NbS2Cl2 in C2/m by HSE06+D3 => formation energy -1.20 eV per atom
orthorhombic PbFeO(BO3) in Pnma by r2SCAN+D4 => formation energy -1.95 eV per atom
FeB-type YNi in Pnma by BLYP => formation energy -0.57 eV per atom
orthorhombic Ca10Ge16B6O51 in Pba2 by revPBE => formation energy -2.05 eV per atom
rock-salt EuS in Fm-3m by DFT-LDA => formation energy -2.33 eV per atom; vs expt.: formation enthalpy = -443.5 kJ/mol
orthorhombic SiP in Cmc21 by revTPSS => formation energy -0.18 eV per atom; vs expt.: formation enthalpy = -15 kcal/mol, or -0.325 eV/atom
orthorhombic BiSeI in Pnma by r2SCAN meta-GGA => formation energy -0.48 eV per atom; vs expt.: formation enthalpy = -103 kJ/mol (at 298 K, by electromotive force measurements)
γ'-MoC by r2SCAN+rVV10 => formation energy 0.04 eV per atom; vs expt.: MoC (phase not stated): formation enthalpy = -8.368 kJ/mol (298 K)
spinel Ge3N4 by r2SCAN0 => formation energy -0.07 eV per atom; vs expt.: Ge3N4 (phase not stated): formation enthalpy = -61.9 kJ/mol (298 K)
SrMgSnSe4 in Fdd2 by r2SCAN meta-GGA => formation energy -1.29 eV per atom
GdB6 in Pm-3m by RPBE => formation energy -0.46 eV per atom
CsB3O5 in P212121 by rVV10 => formation energy -2.53 eV per atom